DFT results

Q: What does WC give for tetragonal Co2BaN2(101) surface in I4/mcm (7.5 Å slab)?
A: The work function is 2.86 eV.

Task: estimate the DFT-r2SCAN result for Al substituting for Sn in YNiSn in P31m (1 in 9).
Answer: energy of substitution 0.30 eV

As measured, PtNbGe (Pnma) has a band gap of 0 eV (metallic, no gap).
Task: estimate the DFT-PBEsol result for orthorhombic PtNbGe in Pnma.
Answer: theoretical bandgap 0.00 eV

Q: What does DFT-PBEsol give for tetragonal InIr4Sc5(110) surface in P4/mmm (8.8 Å slab)?
A: The surface energy σ is 1.81 J/m^2.

Q: What does rev-vdW-DF2 give for a neutral Sr vacancy (site 3 of 4) in Sr6IrRh in Amm2 (24-atom cell)?
A: The electronic density of states near the Fermi level (within about 0.4 eV) is 0.601 states/eV per atom.

Q: What does rVV10 give for a 2D sheet of rhombohedral NiSe in R-3m (layer number N = 1)?
A: The energy of cleavage is 0.56 J/m^2.

Task: estimate the SCAN+rVV10 result for triclinic Co4Se4Br3Cl in P1 (remark: doubtful: it includes the strain energy of another functional's geometry).
Answer: enthalpy of formation -0.59 eV per atom

Q: What does PBEsol+DMFT give for Zr2Ir3Ni3 in Pmmm?
A: The largest long-lived d-shell local moment in the paramagnetic state is 0.147 Bohr magnetons and the maximum short-time (τ = 0) d-shell moment is 1.043 Bohr magnetons.

Task: estimate the DFT-HSE06 result for hexagonal BiAgYb(10-10) surface in P6_3mc (8.3 Å slab) (remark: doubtful: it includes the strain energy of another functional's geometry).
Answer: surface energy σ 0.78 J/m^2

Q: What does DFT-PBEsol give for Ta3VMn4Co8 in Pm-3m?
A: The volume is 12.4 Å3/atom.

Q: What does DFT-PBEsol give for tetragonal Ga3In5Ba2 in P-4m2?
A: The electronic density of states near the Fermi level (within about 0.4 eV) is 0.295 states/eV per atom.

Task: estimate the HSE03 result for rhombohedral Pd2MgSr(11-20) surface in R-3m (4.5 Å slab) (remark: doubtful: it includes the strain energy of another functional's geometry).
Answer: surface energy σ 0.87 J/m^2

Task: estimate the r²SCAN+D4 result for tetragonal BSi2P in I-42d.
Answer: m_h* (harmonic average over directions) 0.285 m0

Task: estimate the DFT-PBEsol result for a Hf dopant on a Ti site (site 1 of 2) in hexagonal SnTi4C2Se in P-6m2 (substituted fraction x = 1/16).
Answer: energy of substitution 0.17 eV

Q: What does DFT-r2SCAN give for monoclinic Zn2Ba2PAsO in Cm?
A: The lattice parameter a is 12.14 angstrom, the lattice parameter b is 4.077 angstrom and the unit-cell parameter c is 7.426 angstrom.

Q: What does PET-OMat-S (machine-learned potential) give for a neutral Sb monovacancy (next to 2 Ga and 2 In) in orthorhombic Ga3InAs2Sb2 in Pmm2 (pure-element reservoirs, 32-atom supercell)?
A: The energy of formation is 1.45 eV.